| formula | symmetry | case | experimental value | method | remark | result |
|---|---|---|---|---|---|---|
| Ge4STe3 | Pm | +4.5% biaxial strain in the (010) plane | - | r2SCAN+rVV10 | doubtful | strain energy 12.12 meV per atom |
| MgZn7S8 | Pm, no. 6 | - | - | DFT-PBE | - | directionally averaged hole effective mass (harmonic mean) 0.460 m_0 |
| perovskite Sc3AlN | - | - | - | PET-OMat-S (machine-learned potential) | - | lowest q = 0 optical phonon frequency ν_opt (minus sign if imaginary) 217.7 cm⁻¹ |
| SnCdSSe | - | two-dimensional structure, in-plane εxx = εyy = +1.6% | - | DFT-HSE06 | - | computed minimum vertical band gap 1.351 eV |
| ScIn3O6 | R3 | - | - | PBE0 | - | computed minimum vertical band gap 4.527 eV |
| AlVC2 | R3m, no. 160 | - | - | DFT-PBEsol | - | volume per atom 12 Å³ per atom |
| Si3C2Ge | Imm2 | -3% biaxial strain in the (001) plane | - | DFT-PBEsol | - | mean density of states in a window of roughly ±0.2 eV centred on EF 0.137 states/eV per atom; average in-plane normal stress (+ tensile, − compressive) -9.539 GPa |
| Cu2FeSnS4 | Fmm2, no. 42 | applied [010]–[100] shear of +3.38% | - | DFT-PBEsol | - | largest on-site spin moment 2.824 Bohr magnetons; strain energy 1.014 meV per atom; σ_shear 0.505 GPa |
| CdZnGa4O8 | F-43m | -2.4% biaxial strain in the (110) plane | - | GFN1-xTB (tight binding) | - | volume per atom 12 Å³ per atom |
| Ga4AlAs5 | I-4m2 | - | - | PET-MAD-S 1.6 (machine-learned potential) | - | bulk elastic modulus 64 GPa |
| In4AsN3 | P-43m, no. 215 | [001] axis strained uniaxially by -0.75% | - | CHGNet 0.3.0 (machine-learned potential) | - | strain energy 0.086 meV per atom; uniaxial stress (+ tensile, − compressive) -0.215 GPa |
| K3NbO8 | I-42m, no. 121 | - | - | DFT-r2SCAN | - | me* 2.67 m_0 |
| ZrPtSe4 | P21/m, no. 11 | - | - | DFT (LDA) | doubtful: the gap is so narrow that the bands may be inverted | me* 0.69 m_0 |
| VNiGeSi | Pm | - | - | DFT (LDA) | - | mean density of states in a window of roughly ±0.2 eV centred on EF 0.468 states/eV per atom |
| ZrNbP | Pnma, no. 62 | -2.4% isotropic strain within the (001) plane | unstrained ZrNbP (Pnma): volume 17.08 Å³/atom (diffraction) | DFT-PBEsol | - | volume per atom 16 Å³ per atom |
| Ti2Pt2GeSi | P-4m2, no. 115 | +0.75% isotropic strain within the (001) plane | - | PET-OMat-S (machine-learned potential) | - | volume per atom 18 Å³ per atom |
| WMo3Se8 | P-6m2, no. 187 | applied [0001]–[11-20] shear of +3% | - | r2SCAN+D3(BJ) | without LO-TO splitting | highest Γ-point phonon frequency 357 cm⁻¹ |
| zincblende BP | F-43m, no. 216 | - | - | LDA+SOC | - | directionally averaged hole effective mass (harmonic mean) 0.282 m_0 |
| Hf5TiN6 | P2/m, no. 10 | - | - | PET-OMat-S (machine-learned potential) | - | volume per atom 11 Å³ per atom |
| SbNbTe4 | P-6m2, no. 187 | - | - | DFT-PBE | doubtful: it includes the strain energy of another functional's geometry | ΔEf -0.1 eV/atom |
| Zr3Si3P8 | P-6, no. 174 | at 15 GPa | - | DFT-r2SCAN | - | mean density of states in a window of roughly ±0.4 eV centred on EF 0.294 states/eV per atom |
| SnS2 | Ibam, no. 72 | - | - | r2SCAN+D3(BJ) | - | lowest q = 0 optical phonon frequency ν_opt (minus sign if imaginary) 63.51 cm⁻¹ |
| SnCd3Se3Te | P4mm, no. 99 | - | - | rVV10 | - | mean density of states in a window of roughly ±0.2 eV centred on EF 0.200 states/eV per atom |
| baddeleyite-type TiO2 | - | -0.8% isotropic strain within the (001) plane | unstrained TiO2 (P21/c): volume 8.68 Å³/atom (diffraction) | DFT-PBE | - | volume per atom 10 Å³ per atom |